Calculated properties

We ran HSEsol on ordered Mg$_{0.25}$Zn$_{0.75}$S (P-43m) and found that its average volume per atom is 20.0 Å³/atom.

When monoclinic NbTe2 (C2/m) is calculated with vdW-DF3-opt2, the average volume per atom is 26.0 Å³/atom. In experiments on NbTe2 (C2/m), the volume is 26.20 Å³/atom (diffraction).

When Co6 Ta1 W1 (P-6m2) is calculated with r2SCAN meta-GGA, the average volume per atom is 11.7 Å³/atom.

When Mg5 Sr1 Y4 (P4/mmm) is calculated with r2SCAN meta-GGA, the average volume per atom is 29.3 Å³/atom.

We ran r²SCAN+U on garnet-type Mn$_3$Cr$_2$Ge$_3$O$_{12}$ and found that its average volume per atom is 10.9 Å³/atom. Experiment gives it a volume of 10.80 Å³/atom (293 K, diffraction).

When Fe3Co4Ga (P4/mmm) is calculated with r2SCAN meta-GGA, the average volume per atom is 11.4 Å³/atom.

We ran r²SCAN+U on HgFe$_2$O$_4$ (mercury ferrite) (Fd-3m) and found that its average volume per atom is 12.2 Å³/atom.

We ran rev-vdW-DF2 on KSbO$_3$ (potassium metaantimonate) (R-3) and found that its average volume per atom is 15.6 Å³/atom. In experiments on it, the volume is 15.11 Å³/atom (diffraction).

When Y3As2Te (P-3m1) is calculated with r2SCAN meta-GGA, the average volume per atom is 26.2 Å³/atom.

We ran r2SCAN meta-GGA on Ca1 F6 Ni1 (R-3) and found that its average volume per atom is 12.8 Å³/atom.

When Cu1 K1 Mn1 Se3 (P2$_1$/m) is calculated with r2SCAN meta-GGA, the average volume per atom is 23.3 Å³/atom.

When K3 Sr1 (Pm-3m) is calculated with r2SCAN meta-GGA, the average volume per atom is 70.4 Å³/atom.

We ran r²SCAN+rVV10 on La6 O12 W1 (R-3) and found that its average volume per atom is 15.9 Å³/atom.

We ran r2SCAN meta-GGA on P2 Pd4 Sr1 (P4$_2$/mnm) and found that its average volume per atom is 16.8 Å³/atom.

We ran r2SCAN meta-GGA on CuMg2InSe4 (Pmn21) and found that its average volume per atom is 25.5 Å³/atom.

When Cu1 Ga1 Mg2 S4 (Pmn2$_1$) is calculated with B3LYP, the average volume per atom is 21.6 Å³/atom.

We ran r²SCAN+U on CaMnSi2O6 (C2/c) and found that its average volume per atom is 11.6 Å³/atom. Experiment gives CaMnSi2O6 (C2/c) a volume of 11.65 Å³/atom (diffraction).

We ran DFT (PBEsol) on Ba2TmCu3O7 (Pmmm) and found that its average volume per atom is 12.8 Å³/atom.

We ran r2SCAN meta-GGA on Al3 Fe8 (R-3m) and found that its average volume per atom is 12.2 Å³/atom.

We ran r²SCAN0 on B20 ruthenium monosilicide and found that its average volume per atom is 12.7 Å³/atom.

We ran DFT (PBEsol) on Cd1 Mg2 O3 (P-3m1) and found that its average volume per atom is 10.6 Å³/atom.

When tetradymite-type Sb$_2$Te$_2$S (R-3m) is calculated with r2SCAN meta-GGA, the average volume per atom is 31.2 Å³/atom.

We ran r²SCAN+rVV10 on As1 Sb4 Te7 (P-3m1) and found that its average volume per atom is 31.5 Å³/atom.

When SnS$_2$ (tin disulfide) (R-3m) is calculated with r²SCAN+rVV10, the average volume per atom is 23.1 Å³/atom.

We ran r²SCAN+rVV10 on rhombohedral BiAlO3 (R3c) and found that its average volume per atom is 11.0 Å³/atom.

When La2 Ni2 Te1 (P-6m2) is calculated with r²SCAN+rVV10, the average volume per atom is 24.9 Å³/atom.

We ran r2SCAN meta-GGA on Cr1 Nb1 V1 (Imma) and found that its average volume per atom is 14.4 Å³/atom.

We ran HSE06 hybrid DFT on BaGa$_2$GeS$_6$ (BGGS) (P1) and found that its average volume per atom is 23.9 Å³/atom.

We ran r2SCAN meta-GGA on Ge1 K1 N1 O1 (Pca2$_1$) and found that its average volume per atom is 15.2 Å³/atom.

We ran r2SCAN meta-GGA on Ca2 In1 Pd2 (C2/c) and found that its average volume per atom is 22.9 Å³/atom.

We ran r2SCAN meta-GGA on La2Cu2Ga (Immm) and found that its average volume per atom is 22.0 Å³/atom.

When MgCdSeS (P3m1) is calculated with r²SCAN+rVV10, the average volume per atom is 25.4 Å³/atom.